| crystal | space group | case | functional | remark | result | expt. |
|---|---|---|---|---|---|---|
| HfNbO4 | No. 115 | using the HfTiO4 cell parameters | r2SCAN | - | calculated band gap 0.00 eV | - |
| TiWTa$_{2}$ | C2/m | C2/m order with 44% unlike pairs | PW91 | - | density of states within about 0.4 eV of the Fermi level 1.260 states/eV per atom | - |
| rock-salt TiC | Fm-3m | at 4 GPa | r2SCAN | - | volume 10.0 Å³ per atom | TiC (Fm-3m) at ambient pressure: volume = 10.13 Å³/atom (diffraction) |
| HfSSe | P2$_{1}$/m | - | LDA | - | calculated band gap 0.57 eV | - |
| ordered InP$_{0.5}$Sb$_{0.5}$ | R3m | -2.4% uniaxial strain along [1-100] | SevenNet-l3i5 (machine-learned potential) | - | energy relative to the unstrained cell 2.854 meV/atom; uniaxial stress, positive in tension -1.187 GPa | - |
| Zr$_{3}$Mo$_{3}$Si$_{2}$ | R32 | - | PET-OMAD-S (machine-learned potential) | - | elastic constant C44 87.73 GPa | - |
| V$_{2}$O$_{5}$ | I4/mmm | - | r2SCAN | - | density 2.845 g/cm³; mean distance to the nearest neighbour 1.775 Å; lattice constant a 4.933 Å; lattice constant c 8.726 Å; mean distance from the V site to its 5 nearest neighbours 1.787 Å | V2O5 (Pmmn): density = 3.35 g/cm³ (298 K) |
| anhydrite II (CaSO$_{4}$) | - | - | SevenNet-0 (machine-learned potential) | - | volume 13.2 Å³ per atom | volume = 12.63 Å³/atom (diffraction) |
| MgGeN2 | R3m | - | PBE | - | shear modulus (Hill average) 68.76 GPa; Young's modulus (Hill average) 175.1 GPa; elastic constant C11 243.9 GPa; elastic constant C12 86.30 GPa; elastic constant C13 52.78 GPa; elastic constant C33 288.6 GPa | - |
| ordered Ta$_{0.5}$Nb$_{0.5}$N | P3m1 | - | PET-OMat-S (machine-learned potential) | - | volume 13.4 Å³ per atom | - |
| monoclinic RbTaO$_{3}$ | C2/m | +3.6% uniaxial strain along [010] | PBEsol | doubtful | mean electron effective mass 2.65 electron masses | - |
| ZnGeN$_{2}$ | R3m | - | PBE+D3(BJ) | - | bulk modulus 151 GPa | - |